compound	space group	system	observed	method	remark	result
RhSbSe	Pca21, #29	-	-	HSE06	-	calculated band gap 1.2 eV
LiCoO2	Fd-3m, #227	-	-	PBE	-	net magnetic moment 0.0 μB per atom
LiAg3Ru2O6	C2/m	-	volume = 12.36 Å³/atom (298 K, diffraction)	PBE	-	volume 13 Å³ per atom
KCoO2	I-42d, #122	-	-	a study of an altermagnet's splitting in HSE06 (with r2SCAN's k-mesh correction)	from a coarse k-mesh	mean altermagnetic splitting in HSE06 0.013 eV
Os2VAl	Pm-3m, #221	-	-	r2SCAN	-	volume 14 Å³ per atom
BaZnBiAs	I4/mmm, #139	no spin	-	r2SCAN	-	density 7.04 g/cm³; cohesive energy 2.95 eV/atom; states at Fermi level 0.115 per eV per atom
CuMn2F6	P42/mnm, #136	-	-	r2SCAN+U	-	formation energy -2.6 eV per atom
Ca2Ni5O8	Immm, #71	-	-	a test of r2SCAN+U's magnetic order (no splitting calculated)	-	mean altermagnetic splitting in HSE06 0.000 eV
spinel MgTi2S4	Fd-3m	-	-	r2SCAN	the magnetic order is undecided	net magnetic moment 0.3 μB per atom
Fe2Co4GaSi	I41/amd	-	-	r2SCAN	-	volume 11 Å³ per atom
CaF2-type PtAl2	-	-	formation enthalpy = -252 kJ/mol (quoted from the de Boer and Pretorius compilations)	r2SCAN	-	formation energy -1.0 eV per atom
Ba4Fe5O11	P1, #1	-	-	r2SCAN+U	-	density 5.24 g/cm³
KCu2MoF6	P312, #149	-	-	r2SCAN+U	-	formation energy -2.0 eV per atom
Li3Cu4	P-3, #147	no spin	-	r2SCAN	-	formation energy 0.0 eV per atom
spinel CdMn2O4	-	-	-	r2SCAN+rVV10	-	volume 12 Å³ per atom
CaCrRhO4	Imma	-	-	r2SCAN+U	-	density 5.11 g/cm³; energy above competing phases 61 meV/atom